Calculated properties

Experimentally, unstrained TiSe2 (1T, normal state (1x1x1), P-3m1) has a band gap of 0.08 eV (300 K, ARPES). At the LDA level, 1T-TiSe$_{2}$ [P-3m1, trigonal] ((0001) plane strained biaxially by -2.4%, remaining dimensions unchanged) shows a theoretical VBM–CBM gap of 0.00 eV.
According to GGA-PBE, orthorhombic perovskite CaHfO$_{3}$ ((100) plane strained biaxially by +1.5%, remaining dimensions unchanged) has a theoretical VBM–CBM gap of 4.71 eV.
At the PBE0@PBE level, a sheet of BiSbS3 (on the lattice of BiSbSe3) shows a theoretical VBM–CBM gap of 1.75 eV.
At the GGA-PBE level, a two-dimensional crystal of Mo3 S1 Se5 (biaxial strain ε$_{∥}$ = +1.5%) shows a theoretical VBM–CBM gap of 1.34 eV.